Computed values

SrPtSb (P-6m2, hexagonal), (0001) in-plane biaxial strain of -0.75% by DFT (PBEsol) -> average volume per atom 25.9 Å^3/atom
chalcopyrite CdSiAs2 (I-42d) by WC -> average volume per atom 23.7 Å^3/atom
B1 LiCl, (110) in-plane biaxial strain of +2% by PET-OMAD-S (machine-learned potential) -> average volume per atom 16.7 Å^3/atom [measured: unstrained LiCl (Fm-3m): volume 17.00 Å³/atom (diffraction)]
CdSbAlS4 (I-4, tetragonal), at a pressure of 3 GPa by PET-OMat-S (machine-learned potential) -> average volume per atom 24.1 Å^3/atom
cubic SrSnO3 (Pm-3m) by AM05 -> average volume per atom 13.5 Å^3/atom [measured: SrSnO3 (Pnma): volume 13.13 Å³/atom (diffraction)]
In2Al3BN6 (P3m1, trigonal) by MACE-MPA-0 (machine-learned potential) -> average volume per atom 11.5 Å^3/atom
GaY3N4 (P-43m, cubic) by DFT (PBE) -> average volume per atom 16.8 Å^3/atom
perovskite CsCaCl3 by SCAN -> average volume per atom 31.2 Å^3/atom
Ca6AgIn (P-6m2, hexagonal) by DFT (r2SCAN) -> average volume per atom 32.7 Å^3/atom
ordered InP0.25As0.75 (I-42m, tetragonal) by MACE-MPA-0 (machine-learned potential) -> average volume per atom 28.8 Å^3/atom
Zn2In2O5 (P63/mmc, hexagonal) by PBEsol+D3 -> average volume per atom 12.9 Å^3/atom
ZrPtS2Se2 (P2/m, monoclinic) by DFT-LDA -> average volume per atom 20.8 Å^3/atom
Pb4SeTe3 (R-3m) by PET-OMAD-S (machine-learned potential) -> average volume per atom 32.1 Å^3/atom
V2N (P42/mnm) by SCAN -> average volume per atom 10.5 Å^3/atom
Zn2ScAl3O8 (Cm, monoclinic) by DFT (PBE) -> average volume per atom 10.6 Å^3/atom
ordered GeS0.4Se0.6 (Immm, orthorhombic), at a pressure of 2 GPa by MACE-MPA-0 (machine-learned potential) -> average volume per atom 21.1 Å^3/atom